intermetallic HfAgCuIn (F-43m, cubic), (110) face, d_slab = 9.2 Å by r2SCAN+SOC -> electron work function 4.6 eV
TaMo10 (C2/m), (100) surface, 11.2 Å film by DFT-HSE06 (remark: doubtful: it includes the strain energy of another functional's geometry) -> γ_surf 3.6 J m⁻²
GeTe (P21) by MACE-MPA-0+D3(BJ) (machine-learned potential) -> mean atomic volume 30 Å3/atom [experiment: GeTe (Fm-3m): volume 27.27 Å³/atom (diffraction)]
intermetallic VCr (Imma, orthorhombic), (110) face, d_slab = 5.8 Å by OFR2 (remark: doubtful: it includes the strain energy of another functional's geometry) -> γ_surf 3.5 J m⁻²
GaAl2P3 (Cc) by DFT-PBEsol -> mean atomic volume 20 Å3/atom
InGaAlP3 (P21), neutral P vacancy (next to 1 Al, 2 Ga and 1 In), 24-atom cell, from the pure elements by r2SCAN+D4 -> formation energy E_f 3.5 eV
intermetallic Y6AuAg5 (P2/m, monoclinic), (001) face, d_slab = 22.8 Å by DFT-HSE06 -> electron work function 3.4 eV
CdPb2SeTe2 (Imm2, orthorhombic), (010) face, d_slab = 9.3 Å by r2SCAN+SOC -> ionization potential (IP) 4.6 eV
Heusler Co2MnSi (Fm-3m, cubic), sodium substitutional on silicon, sublattice concentration 1/8 by DFT-PBEsol -> average DOS within approximately ±0.4 eV of the Fermi level 0.412 states/eV per atom, spin polarization near E_F 71.94 %, net spin magnetisation per cell 37 μB, max. atomic spin moment m_s 2.902 μB
V3Mn2Al2 (R-3m), (10-11) surface, 10.6 Å film by DFT-PBEsol -> computed E_g 0.0 eV
Sr2Sb2Te, (101) surface slab, approximately 12 Å thick, indexed in the unit cell of the ordered structure by DFT-r2SCAN -> ionization potential (IP) 2.6 eV
GdY3Cu2O8 (gadolinium yttrium copper oxide) (Amm2, orthorhombic) by DFT-PBEsol -> mean atomic volume 12 Å3/atom
intermetallic Ni6CuIn5 (P-6m2, hexagonal), zinc substitutional on indium (site 2 of 4), sublattice concentration 1/15 by DFT-PBEsol -> ΔE_sub 0.1 eV
Al2Ga6N5As3 (P1, triclinic), neutral nitrogen monovacancy (site 1 of 5), 32-atom simulation cell, with respect to the elemental phases by SOGGA (remark: doubtful: it includes the strain energy of another functional's geometry) -> formation energy E_f 1.9 eV
Cd3S2Te (P3m1), (11-20) surface, 4.3 Å film by DFT-PBEsol -> EA 3.7 eV
intermetallic Ta4Pd (Fmmm, orthorhombic), (010) face, d_slab = 6.7 Å by DFT-HSE06 (remark: doubtful: it includes the strain energy of another functional's geometry) -> γ_surf 2.5 J m⁻²